Computed values

PBEsol run on Cr3Si-type Nb3Si finished: mean atomic volume = 16.1 Å³/atom [observed: Nb3Si (Pm-3m): volume 18.79 Å³/atom (diffraction)]
PET-MAD-S 1.6 (machine-learned potential) run on cubic Nb3Te in Pm-3n finished: mean atomic volume = 18.3 Å³/atom